DFT results

Measurements on GaAl2N3 (alloy, P63mc) find a band gap of 4.87 eV (film, optical transmittance and reflectance).
Q: What does HSE06 give for GaAl$_2$N$_3$ [P6$_3$mc] (under +1.8% shear between [1-100] and [0001])?
A: The theoretical smallest direct gap is 4.323 eV.

Q: What does EAM (force field) give for Ta$_2$W$_2$Mo$_3$ [C2/m] (-2.4% biaxial strain parallel to (001), zero out-of-plane strain)?
A: The energy relative to the unstrained cell is 36.43 meV/atom and the mean in-plane stress, positive in tension is -15.73 GPa.

Q: What does PBE give for ordered ZrGe$_{0.5}$Si$_{0.5}$O$_4$ [Pmmm]?
A: The volume is 11.0 Å³ per atom.

Q: What does LDA (VWN) give for PtNi$_2$Si$_6$ [I4/mmm] (pressure: 4.5 GPa)?
A: The density of states within about 0.2 eV of the Fermi level is 0.282 states/eV per atom.

Q: What does PBEsol give for a sheet of RhO2 (-1% biaxial strain in its plane) (remark: without LO-TO splitting)?
A: The highest zone-center phonon is 571 cm⁻¹.

Q: What does r2SCAN give for ordered GaTe$_{0.5}$Se$_{0.5}$ [P3m1]?
A: The hole mass (harmonic mean over directions) is 0.285 m_e.

Q: What does PBE give for VMoSe$_5$ [Pm] (pressure: 2.5 GPa)?
A: The spin polarisation near the Fermi level is 14.95 % and the largest spin moment on one atom is 1.041 μB.

Task: estimate the PBEsol result for ordered Na$_{0.5}$Li$_{0.5}$S [P6$_3$/mmc] (+3% biaxial strain parallel to (0001), zero out-of-plane strain).
Answer: theoretical band gap 1.01 eV